Task: estimate the DFT (r2SCAN) result for the ordered Ta1.5Nb1.5VIr4Ge4 (010) surface (space group Pm, #6).
Answer: surface energy σ 2.4 J/m2

Task: estimate the HSE06 with spin-orbit coupling where it matters, over all directions result for stannite Cu2CdSnS4 (space group I-42m).
Answer: me* 0.17 mₑ

Q: What does DFT (r2SCAN) give for Ti6V4Fe19Si11 (space group P-4, #81)?
A: The mass density is 6.77 g/cm³, the decomposition energy ΔEd (compound minus competing phases) is 76 meV per atom, the cohesive energy (E_coh) is 5.06 eV per atom and the N(EF) is 0.33 per eV per atom.

Q: What does HSE06+D3 give for Cu2BeSnTe4 (space group I-4, #82)?
A: The average volume per atom is 26 A^3/atom.

Task: estimate the DFT (r2SCAN) result for Mg2HfRh2Ag (space group P4/mmm, #123).
Answer: r2SCAN resistivity of a square wire of width 8 nm at room temperature 13.4 uOhm cm

Q: What does full matrix elements in PBEsol, on HSE06's bands give for BN (boron nitride) (space group P6_3/mmc, #194) (carriers: holes)?
A: The mobility of holes computed using the full matrix elements is 130 cm²/(V s).

Q: What does Boltzmann equation in PET-MAD, on a structure that the potential relaxed and DFT didn't give for LiCaAlSb2 (space group P3m1, #156) (temperature: 300, grain: 50)?
A: The isotropic average of the lattice thermal conductivity κl at room temperature from MLP-based BTE calculations is 5.65 W/(m K), the largest principal value of the lattice thermal conductivity tensor at room temperature (machine learning interatomic potential, phonon BTE) is 6.34 W/(m K), the κL along the lowest-κ direction at room temperature (MLIP, BTE) is 4.27 W/(m K), the highest-to-lowest directional ratio of lattice thermal conductivity κl at room temperature obtained by solving the BTE with a machine learning potential (MLP) is 1.48, the isotropic average of κl at room temperature in the absence of isotopic disorder (MLFF-based Boltzmann transport calculation) is 5.75 W/(m K) and the mean frequency-normalised phonon linewidth at room temperature from MLIP-based Boltzmann transport is 1.06 %.

Q: What does r2SCAN+rVV10 give for CsK2As (space group Fm-3m, #225)?
A: The G is 11 GPa and the Young's modulus is 27 GPa.

Q: What does DFT (r2SCAN) give for Mo2N (space group P63/mmc)?
A: The average volume per atom is 12 A^3/atom.
In the lab, Mo2N (I41/amd) shows a volume of 11.76 Å³/atom (diffraction).

Q: What does anisotropic Eliashberg theory in PBEsol give for Nb4C3O2 (space group R-3m)?
A: The Tc (aniso. Eliashberg) is 17.7 K.

Task: estimate the DFT-PBEsol result for Hf6Os5Hg (space group P4/mmm, #123).
Answer: net magnetic moment μ 0.0 μB/atom

Task: estimate the r2SCAN with independent particles and HSE06's gap, at 589 nm result for Tl12GeO4(TeO3)4 (space group I-43m).
Answer: birefringence at 589 nm (if below the direct band gap) 0.000 and index of refraction at λ = 589 nm (if hν is below the direct bandgap) 2.36

Q: What does r2SCAN+rVV10 give for ordered Sb2Se2.25S0.75 (space group P-1, #2)?
A: The average volume per atom is 27 A^3/atom.

Q: What does DFT (r2SCAN) give for PbLaBi3Nb2O11Te (space group P2_1/m, #11)?
A: The mass density is 8.01 g/cm³, the decomposition energy ΔEd (compound minus competing phases) is 13 meV per atom, the cohesive energy (E_coh) is 5.35 eV per atom and the N(EF) is 0.07 per eV per atom.

Task: estimate the DFT (r2SCAN) result for BaLa2ZnO5 (space group I4/mcm, #140) (temperature: 300).
Answer: r2SCAN phonon thermal conductivity κph in the direction of best heat conduction at room temperature 2.82 W/(m K), isotropic average of the lattice thermal conductivity tensor at room temperature without isotopic disorder (phonon Boltzmann equation, r2SCAN meta-GGA) 2.57 W/(m K), four-phonon (4ph) share of scattering among the phonons responsible for heat transport at room temperature from the Peierls–Boltzmann equation in r2SCAN 10.5 %, MFP below which phonons contribute 50% of κ_lat at room temperature (r²SCAN, BTE) 16.1 nm, aa component of the lattice thermal conductivity tensor at room temperature (BTE with r2SCAN force constants) 2.44 W/(m K) and component of the lattice thermal conductivity tensor along b at room temperature (DFT-r2SCAN, BTE) 2.44 W/(m K)

Q: What does HSE06, on the structure from r2SCAN+U give for monoclinic bismuth iron molybdate?
A: The electronic contribution to the dielectric constant is 5.10.